Calculations on Ta2NbPd (P4/mmm) with PET-OMat-S (machine-learned potential) yield a volume of 17.4 A^3/atom. In experiments on TiRu (Pm-3m), the volume is 14.42 Å³/atom (diffraction). With r2SCAN, we obtain for B2 TiRu a volume of 14.5 A^3/atom. In experiments on ZnSnAs2 (I-42d), the volume is 25.04 Å³/atom (diffraction). Calculations on ZnSnAs2 (P-4m2) with LDA yield a volume of 24.3 A^3/atom. Calculations on HfZrSiP (R3m) with PBEsol yield a (ρλ)_avg over directions of 13.63 10⁻¹⁶ Ω m², a (ρλ)_ab of 15.98 10⁻¹⁶ Ω m², a ρ_0 × λ (∥ c) of 10.52 10⁻¹⁶ Ω m², a Poisson's ratio (Voigt–Reuss–Hill average) of 0.354, a polycrystalline longitudinal elastic wave velocity v_l of 5.049 km/s and a polycrystalline shear wave velocity of 2.398 km/s. With HSE06, we obtain for AlInGa2S4Se2 (P1) (+0.8% uniaxial strain along [010]) (remark: without LO-TO splitting) a maximum zone-center phonon frequency (no LO-TO splitting) of 433 cm-1. Calculations on NiB (C2/m) with PBEsol+DMFT yield a largest long-lived d-shell local moment in the paramagnetic state of 0.018 μ_B, a maximum equal-time d-shell moment of 1.053 μ_B and a m*/m_band of 1.219. With PBEsol+D3, we obtain for Ag₄CuAu₃As₄ (I-42m) (remark: doubtful: it includes the strain energy of another functional's geometry) a formation energy per atom of 0.14 eV/atom. With r2SCAN, we obtain for Cu3VS3Se (R3m) (+0.75% uniaxial strain along [11-20]) (remark: without LO-TO splitting) a maximum zone-center phonon frequency (no LO-TO splitting) of 446 cm-1. With WC, we obtain for Y₃ZnNiCuAl₃ (P-6) a DOS within ~0.2 eV of E_F of 0.744 states/eV per atom. With r²SCAN+D3(BJ), we obtain for CSe (Pnma) (at 1 GPa) (remark: without LO-TO splitting) a maximum zone-center phonon frequency (no LO-TO splitting) of 1052 cm-1. Calculations on Fr₂AgGaF₆ (Fm-3m) (+1.5% biaxial strain in the (111) plane, other dimensions held) with HSE06 yield a calculated direct gap E_g,dir of 4.859 eV, a strain energy E_s of 2.261 meV/atom and an average in-plane stress (tensile positive) of 1.274 GPa. With MACE-MPA-0 (machine-learned potential), we obtain for BaPdO₃ (P6₃mc) a softest optical mode frequency at q = 0 (negative if unstable) of 72.17 cm-1. Calculations on RbBeSb (P-6m2) with HSE06 (remark: without LO-TO splitting) yield a maximum zone-center phonon frequency (no LO-TO splitting) of 499 cm-1. With TASK, we obtain for Al₂In₂PAsSb₂ (Fmm2) an orientationally averaged effective hole mass (harmonic average) of 0.196 m0. Calculations on Ta₃NbN₄O₄ (Cm) with r2SCAN (remark: doubtful) yield an electron band mass of 1.43 m0. Calculations on AlGa₂NAs₂ (Imm2) (+0.75% uniaxial strain along [100]) with r2SCAN yield a softest optical mode frequency at q = 0 (negative if unstable) of 73.70 cm-1.